Computed values

Task: estimate the PET-OMat-S (machine-learned potential) result for the lanthanum yttrium oxide La<sub>2</sub>YO<sub>2</sub> in I4/mmm.
Answer: elastic constant C44 16.23 GPa, Poisson's ratio (Hill average) 0.221, longitudinal speed of sound in a polycrystal 3.655 km/s, transverse speed of sound in a polycrystal 2.188 km/s and elastic Debye temperature 234.9 K

Task: estimate the MACE-MPA-0 (machine-learned potential) result for Sc3TaCo4 in P4/mmm (-1% biaxial strain in the (001) plane).
Answer: volume 14.9 Å³ per atom

Task: estimate the DFT-PBEsol result for the hafnium indium germanide Hf<sub>4</sub>InGe in Cmmm.
Answer: volume 20.1 Å³ per atom

Q: What does r²SCAN+rVV10 give for SnWSe4 in P2/m?
A: The density of states within about 0.2 eV of the Fermi level is 0.321 states/eV per atom, the shear modulus (Hill average) is 24.87 GPa, the Young's modulus (Hill average) is 61.11 GPa and the Poisson's ratio (Hill average) is 0.229.

Q: What does DFT-PBEsol give for the lanthanum aluminum titanium oxide La<sub>3</sub>Al<sub>15</sub>Ti<sub>5</sub>O<sub>37</sub> in Cc?
A: The energy of formation is -3.06 eV per atom.

Q: What does SevenNet-0 (machine-learned potential) give for Ir<sub>2</sub>Sn intermetallic in Pnma?
A: The volume is 16.4 Å³ per atom.

Task: estimate the DFT-HSE06 result for the tantalum silver carbide Ta<sub>2</sub>Ag<sub>2</sub>C in R-3m.
Answer: volume 15.6 Å³ per atom

Task: estimate the HSE03 result for FePtNi<sub>3</sub> intermetallic in Imm2 (lattice fixed to that of FeCoNi<sub>3</sub>).
Answer: computed band gap 0.00 eV

Q: What does PBEsol+DMFT give for V<sub>2</sub>CO in P6<sub>3</sub>/mmc (+2.4% [0001]/[1-100] shear strain)?
A: The largest lasting moment of a d shell in the paramagnet is 0.197 μB, the largest instantaneous moment of a d shell is 1.765 μB and the mass enhancement of the quasiparticles is 1.336.

Task: estimate the DFT-r2SCAN result for Ti<sub>2</sub>Co<sub>4</sub>AgIr intermetallic in P4/mmm.
Answer: energy of formation -0.10 eV per atom

Q: What does PET-OMAD-S+D3(BJ) (machine-learned potential) give for Cu<sub>2</sub>HgGeSe<sub>2</sub>Te<sub>2</sub> in Amm2?
A: The volume is 24.4 Å³ per atom.

Q: What does r²SCAN-L give for the calcium magnesium gold silicide CaMgAuSi<sub>2</sub> in I-4m2?
A: The density of states within about 0.2 eV of the Fermi level is 0.207 states/eV per atom.

Task: estimate the HISS result for the hafnium zirconium nitride Hf<sub>4</sub>ZrN<sub>4</sub> in I4/m.
Answer: volume 12.8 Å³ per atom

Q: What does rev-vdW-DF2 give for W<sub>2</sub>Pb<sub>2</sub>S<sub>5</sub>Se<sub>3</sub> in P3m1 (lattice fixed to that of W<sub>2</sub>Sn<sub>2</sub>S<sub>5</sub>Se<sub>3</sub>) (remark: doubtful: a control may not isolate what it is meant to, or may not be quite as described)?
A: The density of states within about 0.4 eV of the Fermi level is 0.565 states/eV per atom.

Task: estimate the DFT-PBEsol result for the barium nickel oxide Ba<sub>3</sub>NiO<sub>4</sub> in R-3c (+0.5% biaxial strain parallel to (0001)).
Answer: largest spin moment on one atom 1.247 μB, energy relative to the unstrained cell 0.396 meV/atom and mean in-plane stress, positive in tension 0.841 GPa

Task: estimate the DFT-PBEsol result for Cu<sub>2</sub>In intermetallic in C2/m.
Answer: density of states within about 0.2 eV of the Fermi level 0.251 states/eV per atom and energy relative to the P63/mmc structure -13.94 meV/atom

In the lab, unstrained TiGe2 (Fddd) shows a band gap of 0 eV (metallic, no gap).
Q: What does mBEEF give for TiSi2-type TiGe<sub>2</sub> (-0.5% biaxial strain parallel to (010))?
A: The computed band gap is 0.00 eV.

Task: estimate the SevenNet-0 (machine-learned potential) result for Hf<sub>4</sub>Si<sub>2</sub>CP in P-3m1.
Answer: volume 17.0 Å³ per atom

Task: estimate the DFT (LDA) result for FePtAl<sub>2</sub> intermetallic in P4/mmm.
Answer: bulk modulus 214 GPa

Task: estimate the SCAN result for WNb intermetallic in Cmmm.
Answer: computed band gap 0.00 eV

Q: What does PET-OMAD-S (machine-learned potential) give for Sc<sub>3</sub>Y<sub>4</sub>BN<sub>8</sub> in P3m1 (remark: without LO-TO splitting)?
A: The top optical phonon is 1173 cm⁻¹.

Q: What does DFT-PBEsol give for Ni<sub>2</sub>Mo<sub>2</sub>Si<sub>3</sub>Ge in P4mm?
A: The volume is 12.8 Å³ per atom.

Task: estimate the DFT-PBEsol result for Sr3ZnO4 in Amm2.
Answer: lowest optical phonon at the zone centre (negative if imaginary) 32.13 cm⁻¹, onset of strong absorption (10 per μm) 3.063 eV, reflectance at 589 nm 13.67 %, refractive index at 589 nm 2.168, extinction coefficient at 589 nm 0.092 and refractive index at 193 nm 1.706

Q: What does PET-MAD-S 1.6 (machine-learned potential) give for RhCu<sub>7</sub> intermetallic in Fm-3m?
A: The energy of formation is 0.01 eV per atom.

Task: estimate the BLYP result for Pt<sub>5</sub>Cu<sub>2</sub>Al<sub>7</sub> intermetallic in Cmmm.
Answer: density of states within about 0.4 eV of the Fermi level 0.246 states/eV per atom

Task: estimate the optB88-vdW result for CaPbTe2 in P4/mmm.
Answer: bulk modulus 38 GPa

Q: What does WC give for the calcium tantalum oxide Ca<sub>2</sub>TaO<sub>4</sub> in I4/mmm (remark: doubtful: it includes the strain energy of another functional's geometry)?
A: The energy of formation is -2.85 eV per atom.

Q: What does DFT-r2SCAN give for Fe<sub>3</sub>Pt<sub>12</sub>Al intermetallic in P4/mmm (+2.25% biaxial strain parallel to (001))?
A: The net moment is 0.33 μB per atom.

When CoPt (P4/mmm) is measured, the ordered moment is 1.7 μB (for Co, on a powder).
Q: What does optB88-vdW give for L10 CoPt in P4/mmm (-0.5% strain applied along the [001] axis)?
A: The density of states within about 0.2 eV of the Fermi level is 1.156 states/eV per atom, the mean Fermi velocity is 3.655 10⁵ m/s, the spin polarisation near the Fermi level is -64.70 %, the largest spin moment on one atom is 1.810 μB, the energy relative to the unstrained cell is 0.272 meV/atom and the uniaxial stress, positive in tension is -1.042 GPa.

Task: estimate the HSE06+D3 result for the thallium indium chloride TlInCl<sub>6</sub> in C2 (-2.4% biaxial strain parallel to (001)).
Answer: volume 27.7 Å³ per atom

Q: What does DFT-PBEsol give for the nickel molybdenum fluoride NiMoF<sub>6</sub> in R-3?
A: The lowest optical phonon at the zone centre (negative if imaginary) is 119.1 cm⁻¹.

Task: estimate the DFT-r2SCAN result for the manganese nickel germanide MnNiGe in P6<sub>3</sub>/mmc (magnetic moments in a 90° spiral).
Answer: largest spin moment on one atom 3.757 μB